Computed values

MACE-MPA-0 (machine-learned potential) predicts that delta-AuSn (space group P63/mmc) has a volume of 23.8 Å³/atom. In the lab, it shows a volume of 22.35 Å³/atom (diffraction).

DFT-PBEsol predicts that ilmenite-type TiZnO3 (space group R-3) has a volume of 10.3 Å³/atom.

DFT-PBEsol predicts that c-BN (under 5 GPa) has a volume of 5.8 Å³/atom. Experiment gives BN (F-43m) at ambient pressure a volume of 5.91 Å³/atom (diffraction).

PET-OMAD-S (machine-learned potential) predicts that RhCuO2 (space group C2/m) has a volume of 11.5 Å³/atom. In the lab, RhCuO2 (R-3m) shows a volume of 11.71 Å³/atom (diffraction).